With optB88-vdW, we obtain for a (110)-oriented Al2Ru surface in No. 225 (8.2-Å-thick slab) a mean density of states in a window of roughly ±0.2 eV centred on EF of 0.574 states/eV per atom.
With WC, we obtain for WIr3O8 in No. 65 a mean density of states in a window of roughly ±0.4 eV centred on EF of 0.440 states/eV per atom.
With GGA-PBEsol, we obtain for rock salt magnesium selenide in No. 225 an average volume per atom of 20.2 Å^3/atom.
Calculations on a neutral Cu monovacancy in ScCu2N2I in No. 187 (24-atom supercell, referenced to the pure elements) with GGA-PBEsol yield a formation energy of 1.06 eV.
With HSE06@PBE, we obtain for tetragonal silver indium disulfide a computed direct band gap of 1.375 eV. Measurements on AgInS2 (I-42d) find a band gap of 1.91 eV (chalcopyrite, 300 K, direct, unpolarised light, photoconductivity).
With GGA-PBE, we obtain for a sheet of WS2 (under -2% of biaxial strain in its plane) a unit cell dimension a of 3.123 Å and a thickness t measured between outermost atomic centres of 3.189 Å.
With r²SCAN, we obtain for a 2D slab of HfSe3 (hafnium triselenide) a highest Γ-point phonon frequency of the simulation cell of 298.8 1/cm.
Calculations on a (110)-oriented Li2ClBr surface in No. 123 (5.3-Å-thick slab) with HSE06@PBE yield an IP of 7.88 eV.
With GGA-PBEsol, we obtain for the (010) surface of GaAl2Sb3 in Imm2 (13.0 Å film) an average nearest-neighbor distance of 2.659 Å, an extent of the slab's atomic coordinates along the surface normal of 11.43 Å and a closest atom–atom distance of 2.646 Å.
Calculations on Mo substituting for Sb in Sb2AsPO10 in C2 (1 in 4) with DFT-LDA (remark: doubtful) yield a total spin magnetic moment of the cell of 0.000 Bohr magnetons and a maximum site-projected spin moment of 0.000 Bohr magnetons.
With PBE+D3(BJ), we obtain for neutral antisite Se on the S sublattice (site 1 of 3) in NbWS3Se in No. 156 (supercell of 24 atoms) an average nearest-neighbor outward relaxation at the defect site of 0.025 Å and a maximum change in position of a host atom of 0.025 Å.
Calculations on a 2D slab of WMoSe4 in No. 59 (2 ML) with DFT-LDA yield an IP of 5.26 eV.
With GGA-PBEsol, we obtain for a (111)-oriented Pt3Hg surface in No. 221 (11.6-Å-thick slab) a surface energy per unit area of 1.27 J m-2.
With r2SCAN+rVV10, we obtain for a 2D slab of VSnS4 in No. 12 (2 ML) a conduction band minimum below the vacuum level of 6.34 eV.
Calculations on L21 CrFe2Al with GGA-PBE yield a net magnetization of 0.24 Bohr magnetons per atom. As measured, it has a saturation moment per atom of 0.3952 μB (2 K, SQUID).
Calculations on a neutral Te monovacancy (site 2 of 4) in a sheet of Sb3GaSe2Te4 (supercell of 20 atoms) with GGA-PBE yield a computed largest eigenvalue gap in the neighborhood of the Fermi level of 0.384 eV and a computed E_LUMO − E_HOMO of 0.384 eV.